Crystal	Space group	System	Method	Remark	Result	experiment
Sc2SeP	R3m	-	r²SCAN	-	phonon-limited resistivity at 300 K 35.1 μΩ cm	-
zincblende GaN	-	ε_biax = -1% in the (110) plane	PBEsol	-	volume 11.2 Å³/atom	unstrained GaN (P63mc): volume 11.52 Å³/atom (diffraction)
SrZrSO6	P312	sheared by +1.2% between the [11-20] and [0001] axes	PBEsol	-	energy relative to the unstrained cell 0.228 meV/atom; shear stress 0.466 GPa	-
Pd7Au	Fm-3m	-	LDA	-	density of states within about 0.2 eV of the Fermi level 1.671 states/eV per atom	-
Ga5BP6	Pmm2	-	HLE17	-	hole mass (harmonic mean over directions) 0.271 m_e	-
AlCo6P4	P-6m2	-	PET-OMat-S (machine-learned potential)	-	lowest optical phonon at the zone centre (negative if imaginary) 130.9 cm⁻¹	-
SrSn2SbAs	C2/m	-	r²SCAN	-	mean distance from Sb to its 6 nearest neighbours 3.120 Å; mean distance from As to its 6 nearest neighbours 3.027 Å	-
RuO2	P4_2/mnm	+1% uniaxial strain parallel to [100]	CHGNet 0.3.0 (machine-learned potential)	-	volume 10.8 Å³/atom	unstrained RuO2 (P42/mnm): volume 10.46 Å³/atom (diffraction)
CdZn3S4	Amm2	ε_biax = +0.8% in the (001) plane	PBEsol	-	energy relative to the unstrained cell 0.631 meV/atom; mean in-plane stress, positive in tension 0.612 GPa	-
Ag2CdPbTe4	I-42m	-	revTPSS	doubtful: it includes the strain energy of another functional's geometry	energy of formation -0.05 eV/atom	-
Zr3V3Au2	R32	-	WC	doubtful: it includes the strain energy of another functional's geometry	energy of mixing from V3Au and Zr3Au in the Pm-3n structure 43.18 meV/atom	-
A15 Cr3Si	-	-	AM05	-	calculated band gap 0.00 eV	band gap 0 eV (A15, metallic, no gap)
Ta3S2	I4/mmm	-	r2SCAN+rVV10	without LO-TO splitting	top optical phonon 317 cm-1	-
CsOsF6	R-3m	using the FrOsF6 cell parameters	RS-DDH	-	largest spin moment on one atom 2.424 μB	-
RbGaH4	F-43m	-	HSE06	-	calculated band gap 5.90 eV	-
MgPt6Pd	Fm-3m	-	LDA	-	longitudinal speed of sound in a polycrystal 4.494 km/s; transverse speed of sound in a polycrystal 2.127 km/s; elastic Debye temperature 291.1 K	-